Calculated properties

GaLi<sub>3</sub> (#225), -3.6% biaxial strain in the (110) plane by HSEsol => density of states within about 0.2 eV of the Fermi energy 0.320 states/eV per atom, avg. Fermi velocity v<sub>F</sub> 9.745 10⁵ m/s, E(ε) − E(0) 9.273 meV per atom, half-trace of the in-plane stress tensor (compression negative) -3.096 GPa
full-Heusler SnCo<sub>2</sub>Sc, +1.5% biaxial strain in the (001) plane by hybrid DFT (HSE06) (remark: doubtful) => V/N 17 Å^3/atom [measured: unstrained SnCo2Sc (Fm-3m): volume = 14.81 Å³/atom (diffraction)]
InSnSb (F-43m) by LDA+SOC => density of states within about 0.2 eV of the Fermi energy 0.666 states/eV per atom, avg. Fermi velocity v<sub>F</sub> 8.226 10⁵ m/s
BaO (#194) by SevenNet-0 (machine-learned potential) (remark: without LO-TO splitting) => highest phonon wavenumber at q = 0 (without LO–TO splitting) 245 cm^-1 [measured: BaO (Fm-3m): highest zone-centre phonon = 146 cm⁻¹ (infrared TO mode)]